First-principles data

Q: What does r2SCAN give for Nb5Mo3 (space group Cmmm, No. 65) (on the lattice of V5Mo3)?
A: The average nearest-neighbor distance is 2.593 angstrom and the Nb-site bond length averaged over the 8 nearest neighbours is 2.639 angstrom.

Task: estimate the LDA result for TaZr2TiN4 (space group Cmmm, No. 65).
Answer: density of states within about 0.2 eV of the Fermi energy 0.415 states/eV per atom

Task: estimate the PET-MAD-S 1.6 (machine-learned potential) result for FrBiN2 (space group Fd-3m) (on the lattice of FrNbN2) (remark: without LO-TO splitting).
Answer: highest phonon wavenumber at q = 0 (without LO–TO splitting) 1132 1/cm

Task: estimate the r2SCAN result for YMg3Pt4Sb4 (space group P-43m, No. 215).
Answer: ΔEf -0.92 eV/atom

Q: What does PBEsol give for aluminum niobate (space group F-43m, No. 216) (remark: doubtful)?
A: The direction-averaged hole mass mh (harmonic mean) is 2.331 m₀.

Q: What does HSE12s give for MgBeSn2As4 (space group I-4, No. 82)?
A: The calculated electronic band gap is 1.30 eV.

Q: What does optB88-vdW give for NbRuRhCu (space group Pmmm, No. 47)?
A: The atomic volume is 14.4 Å³ per atom.

Q: What does r2SCAN give for Mg5ZnO6 (space group P4/mmm) (at 1.5 GPa)?
A: The atomic volume is 9.3 Å³ per atom.

Q: What does HSE06 give for lead diselenide (space group I4/mcm, No. 140) (remark: without LO-TO splitting)?
A: The highest phonon wavenumber at q = 0 (without LO–TO splitting) is 281 1/cm.

Task: estimate the r2SCAN result for GaAl4NAs4 (space group Imm2) (at 6 GPa) (remark: without LO-TO splitting).
Answer: highest phonon wavenumber at q = 0 (without LO–TO splitting) 733 1/cm

Q: What does r2SCAN give for BaCaZn2Si2 (space group P-3m1, No. 164) (on the lattice of BaCaZn2Ge2)?
A: The density of states within about 0.2 eV of the Fermi energy is 0.162 states/eV per atom.

Task: estimate the HSE06 result for MoIr5 (space group Cmmm, No. 65).
Answer: frequency of the lowest Γ-point optical mode (negative values denote imaginary frequencies) 93.29 1/cm

Task: estimate the PBEsol result for iron (space group Fm-3m, No. 225) (remark: doubtful).
Answer: density of states within about 0.4 eV of the Fermi energy 1.621 states/eV per atom

Q: What does LDA give for 1T-CrTe2 (space group P-3m1) (remark: without LO-TO splitting)?
A: The highest phonon wavenumber at q = 0 (without LO–TO splitting) is 240 1/cm.

Task: estimate the rSCAN result for Ba2TiPbO6 (space group Fm-3m, No. 225).
Answer: ΔEf -2.71 eV/atom

Task: estimate the HSE06 result for CsRbK2BeAs2 (space group R3m, No. 160).
Answer: ΔEf -0.46 eV/atom

Q: What does HSE03+SOC give for BaPtCuGe2 (space group I-4m2)?
A: The atomic volume is 21.4 Å³ per atom.

Q: What does r2SCAN give for V4NbC4 (space group I4/m)?
A: The atomic volume is 10.3 Å³ per atom.

Task: estimate the PET-MAD-S 1.6 (machine-learned potential) result for Cd2Mg3S3Se2 (space group R3m, No. 160) (remark: without LO-TO splitting).
Answer: highest phonon wavenumber at q = 0 (without LO–TO splitting) 374 1/cm

Q: What does r2SCAN+rVV10 give for MgGe2I6 (space group C2/m, No. 12)?
A: The atomic volume is 35.3 Å³ per atom.

Q: What does HSE06 give for In3Se2S2 (space group C2/m, No. 12) (-3% biaxial strain in the (001) plane)?
A: The calculated electronic band gap is 0.00 eV.

Q: What does PET-MAD-S 1.6 (machine-learned potential) give for Y3Sc2In2N7 (space group R-3m)?
A: The bulk elastic modulus is 169 GPa.

Q: What does LDA give for Y2H2SOSe2 (space group Pm, No. 6)?
A: The electron effective mass is 1.07 m₀.

Task: estimate the PBEsol result for La6P4TeSe (space group C2/m, No. 12) (remark: doubtful: it relaxed to a cell whose proportions differ from the given one's by over 8%).
Answer: bulk elastic modulus 76 GPa

Q: What does PBEsol give for CsK2BiF6 (space group R3)?
A: The calculated smallest direct gap is 4.923 eV.

Task: estimate the rVV10 result for seleninyl fluoride (space group Pca21, No. 29) (remark: without LO-TO splitting).
Answer: highest phonon wavenumber at q = 0 (without LO–TO splitting) 873 1/cm

Task: estimate the r2SCAN result for InGaN2 (space group R3m, No. 160).
Answer: calculated electronic band gap 0.44 eV
In the lab, In0.5Ga0.5N (alloy, wurtzite, P63mc) shows a band gap of 1.75 eV (film, 295 K, optical absorption).

Q: What does HSE06 give for discandium carbide (space group R-3m, No. 166)?
A: The atomic volume is 17.6 Å³ per atom.

Task: estimate the TM result for Ti2GaN (space group R3m, No. 160).
Answer: atomic volume 12.8 Å³ per atom

Q: What does r2SCAN give for ZrOsSn (space group P-62m, No. 189)?
A: The atomic volume is 19.3 Å³ per atom.

Task: estimate the OFR2 result for Ti2SiGe (space group P2/m).
Answer: ΔEf -0.48 eV/atom

Task: estimate the HSE06 result for Zn2STe (space group R3m) (+2% biaxial strain in the (10-10) plane).
Answer: calculated smallest direct gap 1.056 eV